| Compound | Symmetry | Case | measured | Theory | Result |
|---|---|---|---|---|---|
| trigonal Sn4S3SeTe4 | No. 156 | - | - | r²SCAN+rVV10 | density of electronic states g(E) within roughly 0.4 eV on either side of the Fermi level 0.251 states/eV per atom; arithmetic mean of the Voigt and Reuss shear moduli 14.94 GPa; Hill Young's modulus E_H 38.62 GPa; single-crystal elastic constant C11 81.48 GPa; single-crystal elastic constant C12 38.99 GPa; single-crystal elastic constant C13 14.20 GPa |
| tetragonal BaGaAlS4 | No. 125 | - | - | DFT (r2SCAN) | ε_∞ (isotropic average) 4.317; static refractive index n(0) averaged over directions 2.078; refractive index difference n_e − n_o 0.132 |
| trigonal SrMg2PAs | No. 156 | - | - | hybrid DFT (HSE06) | calculated E_g^dir 2.643 eV; m_h* (harmonic average over directions) 0.313 m₀; arithmetic mean of the Voigt and Reuss shear moduli 41.36 GPa; Hill Young's modulus E_H 99.22 GPa; single-crystal elastic constant C11 110.9 GPa; single-crystal elastic constant C12 32.61 GPa |
| MgZnTe2 | R3m | - | - | hybrid DFT (HSE06) | calculated E_g^dir 2.285 eV |
| monoclinic K2Na2ZrS3Se | No. 8 | - | - | DFT-PBEsol | calculated electronic band gap 2.97 eV |
| tetragonal W5TaAl2 | No. 115 | - | - | PET-OMAD-S (machine-learned potential) | single-crystal elastic constant C44 94.75 GPa; VRH Poisson's ratio 0.284; longitudinal wave velocity of the polycrystalline aggregate 5.022 km/s; speed of sound (shear waves, polycrystal) 2.758 km/s; θ_D^el 367.2 K |
| SrSnP | P4/nmm | - | - | HSE12s | lowest zone-center optical phonon frequency (negative if imaginary) 54.75 cm-1 |
| brookite TiO2 | Pbca | +0.8% uniaxial strain along [001] | TiO2 (Pbca): a = 5.145, b = 9.184, c = 5.447 Å (diffraction, on the paper's own axes); unstrained TiO2 (brookite, Pbca): density = 4.17 g/cm³ | DFT (r2SCAN) | unit cell dimension a 5.124 Å; lattice parameter b 9.161 Å; length of lattice vector c 5.498 Å; calculated density 4.111 g/cm^3; mean nearest-neighbour (NN) spacing 1.877 Å; shortest center-to-vertex distance in the O coordination polyhedron 1.858 Å |
| rhombohedral ordered AlAs0.5Sb0.5 | No. 160 | uniaxial strain ∥ [11-20]: -1% | - | DFT (r2SCAN) | atomic volume 26.0 Å^3/atom |
| monoclinic CaGa2S2Te2 | No. 5 | - | - | r²SCAN+D3(BJ)-ATM | ε_s 10.8 |
| rhombohedral AlB3Sb4 | No. 160 | - | - | DFT (r2SCAN) | lowest zone-center optical phonon frequency (negative if imaginary) 52.01 cm-1 |
| RbCd2BO3Br2 | R32 | - | - | DFT (r2SCAN) | unit cell dimension a 5.271 Å; length of lattice vector c 30.74 Å; calculated density 3.562 g/cm^3; mean nearest-neighbour (NN) spacing 2.053 Å; average distance between each Br atom and its closest neighbour 2.589 Å |